Computed values

## Mg2PdFeN (space group P4/mmm, no. 123)
PBEsol results
enthalpy of formation: -0.45 eV atom⁻¹

## Zn2Pb2SeTe3 (space group P3m1, no. 156)
HSE06 results
calculated lowest direct band-gap energy E_dir: 1.881 eV

## Au2InSn (space group Pmmn), started as Pmmn
PBEsol results
electronic DOS in a window of about ±0.2 eV centered on the Fermi energy: 0.324 states/eV per atom

## In3Hg2Ag3Se8 (space group P-4, no. 81)
TASK results
calculated bandgap energy: 0.67 eV

## Mn3ZnC2 (space group P63/mmc), no spin
PBEsol results
average volume per atom: 9.7 Å³ per atom

## GeSnO2Br2 (space group P4mm, no. 99)
r2SCAN+rVV10 results
average volume per atom: 18.1 Å³ per atom

## AlCu3Pt (space group Imm2, no. 44)
HISS results
calculated bandgap energy: 0.00 eV

## CuAgNi4 (space group Amm2, no. 38)
r2SCAN results
polycrystalline P-wave velocity: 5.044 km s⁻¹
transverse sound velocity v_t of the polycrystalline aggregate: 2.380 km s⁻¹
Debye temperature derived from elastic moduli: 349.8 K

## CH6BF4N3 (space group R3m), at 1 GPa
LDA results
remark: doubtful
electron effective mass m*: 2.07 mₑ

## η-Sn4Au (space group Ccce, no. 68), strained +4.5% in shear between [100] and [010]
r2SCAN results
remark: doubtful
ΔE vs. the undeformed cell: 1.587 meV atom⁻¹

## ZnCd3S2Te2 (space group R3m, no. 160)
AM05 results
remark: doubtful: it includes the strain energy of another functional's geometry
enthalpy of formation: -0.47 eV atom⁻¹

## RhFe7V4Si4 (space group P-43m, no. 215)
MACE-MPA-0 (machine-learned potential) results
polycrystalline P-wave velocity: 7.640 km s⁻¹
transverse sound velocity v_t of the polycrystalline aggregate: 3.733 km s⁻¹
Debye temperature derived from elastic moduli: 557.6 K

## Sc4GeTe3 (space group Cmmm, no. 65), Immm ordering, 42% unlike pairs
MACE-MPA-0 (machine-learned potential) results
average volume per atom: 24.7 Å³ per atom

## Ta2Na2Se3S (space group P3m1, no. 156)
LDA results
calculated bandgap energy: 0.44 eV

## Cd3Zn2Te5 (space group Cm), -1.6% biaxial strain in the (100) plane
HSE06 results
remark: doubtful: the k-mesh, or the interpolation on it, may be too coarse
calculated lowest direct band-gap energy E_dir: 1.725 eV
observed: Zn0.40Cd0.60Te (alloy, F-43m): band gap = 1.84 eV (film, 4.5 K, exciton photoluminescence plus binding energy)

## Ti3Ir4 (space group I4/mmm)
PBEsol results
enthalpy of formation: -0.46 eV atom⁻¹